DFT-PBE predicts that HfZr₂SiO₈ [I4̄, No. 82] (pressurized to 10 GPa) has a volume strain ε_V of -4.249 %.
DFT-PBEsol gives an isolated sheet of HfSSe a lowest optical-branch frequency at the BZ center (negative for an imaginary mode) of 109.8 cm^-1.
SevenNet-l3i5 (machine-learned potential) gives TiV₂NbO₈ [Pmmm, No. 47] a lowest optical-branch frequency at the BZ center (negative for an imaginary mode) of -142.0 cm^-1.
DFT-PBE predicts that hafnium germanate (HfGeO₄) [P4̄m2, No. 115] (remark: doubtful) has a direction-averaged optical dielectric constant of 5.864 and a long-wavelength refractive index n_∞ averaged over polarisation directions of 2.421.
SevenNet-l3i5 (machine-learned potential) gives PbGe2SiO8 [P3] an average volume per atom of 19.6 Å^3/atom.
AM05 gives Ti8Si7Ge [P2/m] (+2.4% uniaxial strain along [100]) a mean density of states in a window of roughly ±0.4 eV centred on E_F of 0.608 states/eV per atom.
DFT-PBEsol gives Cd₂HgZnS₄ [P3m1, No. 156] (P3m1-type order, 30% pairs of dissimilar atoms) a calculated VBM–CBM gap of 0.53 eV.
DFT-PBEsol gives InAl₃PAs₃ [Pm, No. 6] (uniaxial [001] strain of -2.4%) a distance from aluminum to the furthest atom in its first coordination sphere of 2.477 Å and an average lateral strain of 0.653 %.
DFT-PBEsol gives LiSbOS [R3m, No. 160] a CBM effective mass of 0.48 m_e.
DFT-PBE gives a sheet of NiIBr (+4% biaxial strain in its plane) (remark: doubtful) an electron affinity χ of 4.66 eV.
DFT-r2SCAN predicts that Ge₅Si₃ [P3m1, No. 156] (uniaxial [0001] strain of -1.2%) has an average volume per atom of 21.6 Å^3/atom.
DFT-PBE gives face-centered cubic metallic lithium an average volume per atom of 20.8 Å^3/atom. In experiments on it, the volume is 21.35 Å³/atom (diffraction).